Calculated properties

SCAN predicts that SrAuAs (P6_3/mmc) has a calculated E_gap of 0.00 eV. HSE06+D3 gives InAlCl6 (C2) (+1% (001) biaxial strain, out-of-plane dimension fixed) a calculated E_gap of 5.23 eV. PBEsol predicts that V2W3C2N3 (P-6m2) has a calculated E_gap of 0.00 eV. HSE06 gives Ga4Al3N5P2 (Cm) a calculated E_gap of 0.37 eV. HSE06 gives Ba4Se2BrCl3 (Cm) (on the lattice of Sr4Se2BrCl3) a calculated E_gap of 3.87 eV. In experiments on WS2 (P63/mmc), the band gap is 1.3 eV (single crystal, p-type). PBE0-1/3 predicts that tungstenite (tungsten disulphide) (P6_3/mmc) has a calculated E_gap of 2.56 eV. HSE06 gives HfNbSi2C4 (P3m1) (-2.25% biaxial strain in the (0001) plane) a calculated E_gap of 0.00 eV. PBEsol gives MoSi2C3 (P3m1) a calculated E_gap of 0.00 eV. HSE06 predicts that Ta6CN5 (P-31m) has a calculated E_gap of 0.00 eV. LDA gives Ta2V3Mn (R-3m) a calculated E_gap of 0.00 eV. In experiments on unstrained Si (4-layer polytype, P63/mmc), the band gap is 1.2 eV (optical transmission). PBEsol gives 2H-silicon (-1% equibiaxial strain in (11-20)) (remark: doubtful: the gap is so narrow that the bands may be crossed or inverted) a calculated E_gap of 0.05 eV. r2SCAN predicts that GaAl3Sb3As (Pmm2) (+1.5% equibiaxial strain in (100)) has a calculated E_gap of 0.80 eV. Measurements on TeO2 (P41212) find an optical gap of 3.69 eV (from a Tauc plot for an indirect gap, at room temperature, by diffuse reflectance, on a powder). HSE06 predicts that tellurium dioxide (C2) has a calculated E_gap of 3.88 eV. HSE06 predicts that W3Mo2Ru (P4/mmm) has a calculated E_gap of 0.00 eV. Experiment gives unstrained La2O3 (P-3m1) a band gap of 5.4 eV (single crystal, optical absorption edge). DD-PBE0 gives hexagonal lanthanum(III) oxide (applied [0001]–[11-20] shear of +2.4%) a calculated E_gap of 5.68 eV. HSE06 gives CoAlSi (P21/m) (at 9 GPa) a calculated E_gap of 0.00 eV.